Compound; Symmetry; Theory; Result; experimental value
monoclinic BaLaI5; P2_1/m; r2SCAN+rVV10; "average Bader volume per Ba atom 28.7 Å3; average Bader volume per La atom 23.2 Å3; average Bader volume per I atom 50.0 Å3"; -
GdGaF6; R-3; r2SCAN; net magnetic moment μ 0.88 μB per atom; -
orthorhombic La6Ag5Zn; Immm; r2SCAN; "small-sphere absorption in water over the 400–700 nm range 27 μm²/μm³; small-sphere absorption in water over the 700–1350 nm range 7.1 μm²/μm³"; -
monoclinic Sr8Ga2O; C2/m; r2SCAN+rVV10; "μ_0M 0.004 T; spin polarization P at the Fermi energy -2 %"; -
amarantite Fe2O(SO4)2·7H2O; -; r2SCAN+U+rVV10; "rate of change of the band gap with pressure -31.4 meV/GPa; calculated dE_g/d ln V 0.72 eV; logarithmic derivative of the magnetic moment with respect to volume -0.01; B 23.0 GPa"; -
hexagonal Zr5Ga3; P6_3/mcm; r2SCAN; "Drude plasma frequency 2.15 eV; RMS Fermi velocity 2.41 ×10⁵ m/s; λ × ρ_0 28.6 ×10⁻¹⁶ Ω m²; plasma frequency along the direction where it is lowest 1.81 eV; maximum Drude plasma frequency 2.69 eV; resistivity scaling figure of merit ρλ for the best axis 20.1 ×10⁻¹⁶ Ω m²"; -
monoclinic Tl2CeAg2S4; C2/m; r2SCAN+rVV10; "rate of change of the band gap with pressure 23.8 meV/GPa; calculated dE_g/d ln V -1.08 eV; calculated volume deformation potential of the minimum direct band gap -1.25 eV; B 45.5 GPa"; -
orthorhombic Y2Pt3Si5; Ibam; r2SCAN; "real permittivity ε′ at 633 nm 4.9; optical dielectric constant (imaginary part, 633 nm) 17"; -
BiMnSbO6; P-31c; r2SCAN+U shifted to the HSE06 gap; "long-wavelength refractive index 2.35; ion-clamped dielectric constant 5.52; optical constant n at 589 nm 2.51; long-wavelength birefringence 0.038; Δn(589 nm) 0.033; threshold energy for direct absorption of 1 per micrometer 2.75 eV"; -
monoclinic Eu2(C4O4)2(C2O4)·4H2O; P2_1/c; HSE06; calculated minimum direct band gap 1.57 eV; -
monoclinic La3PtGa3; C2/m; r2SCAN; electronic DOS at the Fermi energy 0.72 per eV per atom; -
triclinic C28H16Cd2N4O8; P-1; HSE06; "calculated minimum direct band gap 3.53 eV; calculated band gap in the presence of spin-orbit coupling 3.48 eV"; -
Zr8ZnSn2; C2/m; r2SCAN; E_form -0.26 eV/atom; -
CsCu5Se3; Pmma; HSE06; calculated band gap 0.95 eV; band gap 1.4 eV (optical absorption)
orthorhombic YBe2B4O8(BO3); Pna2_1; r2SCAN; "conduction-band effective mass along b 1.0 m0; electron mass parallel to the c-axis 1.1 m0; electron effective mass along [100] 2.4 m0"; -
orthorhombic Sc3Al5; Pnma; r2SCAN; E_form -0.47 eV/atom; -